First-principles data

KInBiH (P3m1) by DFT (LDA) (remark: without LO-TO splitting) → highest optical phonon frequency at Γ 1396 cm-1
BeHgGeSe4 (I-4, tetragonal) by hybrid DFT (HSE06) → calculated smallest valence-to-conduction band gap at the same k-point 1.761 eV, harmonic average of the effective mass of holes over crystal directions 0.299 mₑ
Rb4PtAs2 (R-3m, rhombohedral) by DFT (LDA) (remark: without LO-TO splitting) → highest optical phonon frequency at Γ 271 cm-1
CdRu2P (Cmcm, orthorhombic) by DFT (LDA) (remark: doubtful: it includes the strain energy of another functional's geometry) → ΔE_f -0.3 eV per atom
UAg2Si2 (P4/nmm, tetragonal) by hybrid DFT (HSE06) → magnetization M 0.6 μB/atom
FePt2Rh (I-4m2, tetragonal) by DFT (LDA) → volume 14 Å³/atom
TaVNi8 (Pmmm) by DFT (r2SCAN) → near-Fermi-level density of states (DOS, window half-width ≈ 0.2 eV) 1.387 states/eV per atom
Sc4RuAu2Ga (R-3m, rhombohedral) by DFT (r2SCAN) → density 8.369 g/cc, mean NN distance 2.823 angstrom, a-axis length 4.712 angstrom, c 23.05 angstrom, average distance from the Ru site to its 8 nearest neighbors 2.834 angstrom
Sn3PbTe4 (Pm-3m, cubic), at 3 GPa by MS1 → volume 30 Å³/atom
Ba3Zn2Sn4 (C2/m) by DFT (r2SCAN) → d_min(Sn–first shell) 2.640 angstrom, longest center-to-vertex distance in the Sn coordination polyhedron 2.920 angstrom
Rb2SrCdSb2 (P-4m2, tetragonal) by PET-OMAD-S (machine-learned potential) (remark: without LO-TO splitting) → highest optical phonon frequency at Γ 162 cm-1
NaAlSiO4 (I-4, tetragonal) by DFT (r2SCAN) → volume 13 Å³/atom [measured: NaAlSiO4 (P32): volume 13.44 Å³/atom (300 K, diffraction)]